Simulation summary

Crystal; Symmetry; Case; Method; Remark; Theoretical band gap Eg [eV]; measured
Ti3AuAl2; Cmmm; (100) surface, 7.8 Å film; DFT-HSE06; -; 0.0; -
Ba4Li3AgCu4As8; I-42m; -; DFT-PBEsol; -; 0.0; -
(100) Ag₄Cu₃ surface; I4mm, No. 107; t_film = 5.6 Å; HISS; -; 0.0; -
(001) Na₃Ca₂BiO₆ surface; Fddd, No. 70; t_film = 10.0 Å; DFT-HSE06; -; 3.2; -
Ti₅RhSb₂; I4/mcm, No. 140; -; DFT-PBEsol; -; 0.0; -
(110) TiIrPdCu surface; F4̄3m, No. 216; t_film = 10.7 Å; r2SCAN+SOC; -; 0.0; -
(100) AgCuF₃ surface; Pnma, No. 62; t_film = 5.5 Å; PBEsol+DMFT; doubtful: the cells may differ in a second way, such as a distortion that only some of them made, so their differences needn't come from the stated change; 2.9; -
CABB double perovskite; -; -; HSE06@PBE; -; 2.2; band gap = 2.05 eV (cubic double perovskite, powder, UV-Vis absorption)